Calculated properties

## manganese iron germanide MnFeGe4 (I422, #97), (100)-plane biaxial strain: +1%
DFT (PBEsol) results
magnetic moment: 0.42 μB/atom

## molybdenum ruthenium nickel silicide Mo2Ru2NiSi4 (P3m1, #156)
DFT (PBEsol) results
volume per atom: 15.0 Å^3/atom

## zinc tin oxide ZnSnO3 (C2/m, #12)
DFT (PBEsol) results
electron band mass: 0.26 mₑ

## cesium manganese chloride CsMnCl3 (R3m, #160)
SevenNet-0 (machine-learned potential) results
volume per atom: 29.2 Å^3/atom
measured: volume 28.11 Å³/atom (diffraction)

## MgMnPtO4 (Imma)
PBE+U results
cell length a: 6.070 angstrom
lattice parameter b: 6.269 angstrom
lattice parameter c: 8.732 angstrom

## tantalum tungsten nitride TaWN2 (P-6m2, #187), (10-10)-plane biaxial strain: -2.25%
r2SCAN meta-GGA results
calculated band gap: 0.00 eV

## TaNbCN (P3m1, #156), (0001)-plane biaxial strain: -1.2%
DFT (PBEsol) results
volume per atom: 10.5 Å^3/atom

## α-LiAlO2 (R-3m, #166)
DFT-LDA results
cell length a: 2.779 angstrom
lattice parameter c: 13.97 angstrom
theoretical density: 3.516 g/cm3
mean nearest-neighbour (NN) spacing: 1.942 angstrom
measured: a = 2.799, c = 14.18 Å (α), density 3.401 g/cm³ (α)

## SnZn5S6 (P3m1)
vdW-DF-cx results
remark: doubtful: the gap is so narrow that the bands may be inverted
electron band mass: 0.79 mₑ

## copper hydride CuH (P6_3mc, #186), (10-10)-plane biaxial strain: +1%
DFT (PBEsol) results
lattice parameter c: 4.544 angstrom
theoretical density: 6.824 g/cm3
mean nearest-neighbour (NN) spacing: 1.716 angstrom
distance from hydrogen to the closest atom in its first coordination shell: 1.716 angstrom
maximum distance from H to its first-shell neighbors: 1.727 angstrom
strain perpendicular to the (10-10) plane: -1.171 %
measured: unstrained CuH (wurtzite (B4), P63mc): density 6.38 g/cm³; unstrained CuH (wurtzite, P63mc): a = 2.893, c = 4.614 Å

## Ga3Al3N4As2 (Cm, #8)
r2SCAN meta-GGA results
calculated band gap: 0.00 eV

## samarium gold silicide SmAuSi (P4/nmm, #129), using the SmRuSi cell parameters
DFT (PBE) results
average DOS within approximately ±0.2 eV of the Fermi level: 2.597 states/eV per atom
spin polarization P close to the Fermi level: 75.09 %
largest local spin magnetic moment μ_spin: 5.391 μB

## tantalum germanide TaGe (F-43m, #216)
DFT (PBEsol) results
volume per atom: 24.1 Å^3/atom

## cadmium manganese chloride CdMnCl4, freestanding sheet, uniaxial strain εyy = -2%, y in-plane and ⊥ shortest lattice vector
HSE06 hybrid DFT results
calculated band gap: 4.76 eV

## orthorhombic PbF2, (010)-plane biaxial strain: +0.5%
SevenNet-0 (machine-learned potential) results
volume per atom: 16.9 Å^3/atom
measured: unstrained PbF2 (Pnma): volume 15.91 Å³/atom (diffraction)

## BiVO2Se2 (P-6m2)
PBE+D3(BJ) results
magnetic moment: 0.06 μB/atom